compound  space group  method  result  experiment
ScTaPt₂Ga₂  No. 26  r²SCAN  length of lattice vector a 4.066 angstrom; b-axis lattice constant 7.646 angstrom; cell length c 6.331 angstrom  -
InGaO₃  No. 8  PBEsol  length of lattice vector a 12.19 angstrom; b-axis lattice constant 3.179 angstrom; cell length c 6.434 angstrom; D_calc 6.445 g cm⁻³; mean NN distance 1.955 angstrom; angle β between the conventional lattice vectors a and c 106.1 deg  -
LaZn2  Imma  PBEsol  length of lattice vector a 4.615 angstrom; b-axis lattice constant 7.530 angstrom; cell length c 7.300 angstrom; D_calc 7.060 g cm⁻³; mean NN distance 2.759 angstrom; minimum atomic pair distance r_min 2.585 angstrom  a = 4.689, b = 7.638, c = 7.593 Å (diffraction, on the paper's own axes)
InGa₃Se₃S  No. 156  PBE+D3(BJ)  length of lattice vector a 3.787 angstrom; cell length c 15.96 angstrom  -